First-principles data

formula & symmetry & case & theory & remark & result & lab value \\
\hline
ordered CuI$_{0.25}$Cl$_{0.75}$ & P-43m & - & GGA-PBEsol & - & calculated band gap 0.60 eV & - \\
chalcopyrite AgAlTe₂ & - & Bi at the Al position, 1 out of 8 & HSE & - & calculated widest gap near the Fermi level 1.736 eV; calculated gap between filled and empty levels 1.736 eV & undoped AgAlTe2 (I-42d): band gap = 2.27 eV (300 K, room-temperature measurement quoted from Tell et al.) \\
K$_{2}$CdGeO$_{4}$ (100) surface & I-4 & 5.9 Å film & r²SCAN & - & surface energy 0.37 J/m2 & - \\
HfMoGe (100) surface & Pnma & 3.5 Å film & GGA-PBEsol & - & work function 3.74 eV & - \\
chalcopyrite CuAlS$_{2}$ & I-42d & tellurium substitutional on aluminum (Te$_\text{Al}$), 1 in 8 & r²SCAN & - & lattice constant a 5.321 Å; lattice constant c 10.66 Å; mean distance from the doped site to its 4 nearest neighbours 2.689 Å; change in volume per atom 3.013 % & - \\
CuZnF$_{5}$ & C2/c & neutral missing fluorine atom (v$_\text{F}$) (site 3 of 3), 28-atom cell & GGA-PBEsol & not the ground state; doubtful: the moment doesn't fit the electron count, so bands are partly filled on this k-mesh & density of states within about 0.4 eV of the Fermi level 0.289 states/eV per atom; spin polarisation near the Fermi level 0.47 %; net spin moment of the cell 6.375 μB; largest spin moment on one atom 0.995 μB & - \\
AlBNP & Pmc2$_{1}$ & gallium substitutional on boron (Ga$_\text{B}$), 1 in 8 & r²SCAN+SOC & - & substitution energy 0.22 eV & - \\
NiBi$_{2}$ (110) surface & Pa-3 & 9.2 Å film & GGA-PBEsol & - & density of states within about 0.4 eV of the Fermi level 0.586 states/eV per atom & - \\
ordered Hf$_{0.75}$Ti$_{0.25}$Se$_{2}$ & - & ultrathin sheet & HISS & - & ionization potential 6.33 eV & - \\
Pt$_{2}$Al$_{3}$ & P-3m1 & tin substitutional on aluminum (Sn$_\text{Al}$) (11-fold site), 1 in 27 & rev-vdW-DF2 & - & density of states within about 0.4 eV of the Fermi level 0.185 states/eV per atom & - \\
ordered Ga$_{0.5}$Al$_{0.5}$Sb (100) surface & Pmn2$_{1}$ & 13.0 Å film & LAK & - & calculated band gap 1.18 eV & - \\
CaTaAs$_{2}$ & R-3m & strontium substitutional on calcium (Sr$_\text{Ca}$), 1 in 7 & SOGGA11 & - & density of states within about 0.4 eV of the Fermi level 0.437 states/eV per atom & - \\
ordered Hf$_{0.5}$Ti$_{1.5}$Ga (010) surface & Pmc2$_{1}$ & 8.3 Å film & rev-vdW-DF2 & - & density of states within about 0.2 eV of the Fermi level 1.600 states/eV per atom & - \\
V$_{4}$SbSe$_{8}$ & I-4m2 & neutral vanadium-on-selenium antisite (7-fold site), 26-atom cell & GGA-PBEsol & doubtful: a reported test of magnetic order or of stability may not show what is said of it & mean outward shift of the defect site's first shell of neighbours -0.303 Å; largest shift of a host atom 2.092 Å & - \\
K$_{2}$NaNbSe$_{4}$ (100) surface & I-42m & 12.0 Å film & MS2 & - & calculated smallest direct gap 1.876 eV & - \\
WRu$_{2}$Ni & P4/mmm & neutral nitrogen interstitial defect (N$_\text{i}$), 32-atom cell, from the pure elements & r²SCAN+rVV10 & - & formation energy 0.79 eV & - \\